Experimentally, GaAs0.5Sb0.5 (alloy, F-43m) has a band gap of 0.81 eV. CuAu-ordered Ga2AsSb [P-4m2] was studied in PBE0, where its calculated direct band gap equals 1.329 eV. In the lab, AgCl (Fm-3m) shows a smallest direct gap of 5.1 eV (roughly, at an unstated temperature, from the absorption edge). Within r²SCAN, rock-salt AgCl [#225] is found to have a calculated direct band gap of 3.547 eV. Within WC, rhombohedral NaN3 (started as R3m) is found to have a calculated direct band gap of 4.493 eV. Mg3ZnO4 [I4/mmm] (+3.6% biaxial strain in the (001) plane, other dimensions held) was studied in SCAN, where its calculated direct band gap equals 3.787 eV. trigonal AlGaBAs3 [#156] was studied in GGA-PBEsol, where its calculated direct band gap equals 0.242 eV. cubic perovskite ZnKF3 was studied in r²SCAN, where its calculated direct band gap equals 6.560 eV. Within r²SCAN, rhombohedral MgK2C2O6 [#166] is found to have a calculated direct band gap of 4.792 eV. When Cu2O (Pn-3m) is measured, the band gap is 2.1 eV (direct). Within GW (G0W0 from PBEsol), cubic Cu2O [#224] is found to have a calculated direct band gap of 1.334 eV. Within GW (G0W0 from PBE), YAlN2 [P3m1] is found to have a calculated direct band gap of 3.410 eV. alpha-LiFeO2-type InLiO2 (+1% biaxial strain in the (001) plane) was studied in GGA-PBE, where its calculated direct band gap equals 2.587 eV. Measurements on unstrained ZnS (2H, P63mc) find a band gap of 3.91 eV (2 K, gap at Gamma). wurtzite ZnS (-3% biaxial strain in the (11-20) plane) was studied in r²SCAN, where its calculated direct band gap equals 2.990 eV. trigonal AlScN2 [#156] (-3% biaxial strain in the (0001) plane) was studied in HSE, where its calculated direct band gap equals 4.295 eV.